Calculated properties

Crystal, Symmetry, Case, expt., Functional, Remark, Maximum zone-center phonon frequency (no LO-TO splitting) [cm^-1]
gallium mononitride, -, -0.75% equibiaxial strain in (0001), "unstrained GaN (P63mc): highest zone-centre phonon = 692 cm⁻¹ (300 K, inelastic x-ray scattering)", PBEsol, without LO-TO splitting, 684
hexagonal yttrium scandium aluminum oxide Y2ScAlO6, "P-6m2, no. 187", 9 GPa, -, PBEsol, without LO-TO splitting, 875
trigonal In6PAs5, "P3m1, no. 156", "+2.4% (0001) biaxial strain, out-of-plane dimension fixed", -, PBEsol, without LO-TO splitting, 294
trigonal RhCo2 intermetallic, "P-3m1, no. 164", -, -, PET-OMat-S (machine-learned potential), without LO-TO splitting, 269
rhombohedral gallium monotelluride, "R3m, no. 160", -, GaTe (C2/m): highest zone-centre phonon = 284 cm⁻¹ (Raman scattering), PBE+D3(BJ), without LO-TO splitting, 281
PdSi, P213, -, -, PBE, without LO-TO splitting, 255
rhombohedral silver chromium telluride AgCrTe2, "R3m, no. 160", -, -, PBE, without LO-TO splitting, 218
PtNi2Cu4, R3m, -, -, PET-OMat-S (machine-learned potential), without LO-TO splitting, 279
MgAgAs-type hafnium nickel stannide, -, -1.5% [111] uniaxial strain, -, PET-MAD-S 1.6 (machine-learned potential), without LO-TO splitting, 239
CuPt-ordered Ga2AsSb, "R3m, no. 160", in the unit cell of Al2AsSb, -, PBE, without LO-TO splitting, 245
trigonal InGa2PAs2, "P3m1, no. 156", -, -, PET-OMat-S (machine-learned potential), without LO-TO splitting, 313
tetragonal PtAu intermetallic, "P4/mmm, no. 123", +0.5% equibiaxial strain in (110), -, PET-OMAD-S (machine-learned potential), without LO-TO splitting, 175
tetragonal Ba2BiSbO6, "P4/mmm, no. 123", -, -, CHGNet 0.3.0 (machine-learned potential), without LO-TO splitting, 544
monoclinic lithium silver aluminum oxide LiAg3Al4O8, "C2, no. 5", -, -, MACE-MPA-0 (machine-learned potential), without LO-TO splitting, 823
rock-salt NbC, Fm-3m, at 1.5 GPa, "NbC (Fm-3m) at ambient pressure: zone-centre TO phonon = 567 cm⁻¹ (zone-centre optical mode, TO and LO not distinguished)", MEAM (force field), without LO-TO splitting, 531
rhombohedral yttrium sesquioxide, "R-3c, no. 167", -, "Y2O3 (Ia-3): highest zone-centre phonon = 592 cm⁻¹ (powder, Raman)", PBE, without LO-TO splitting, 565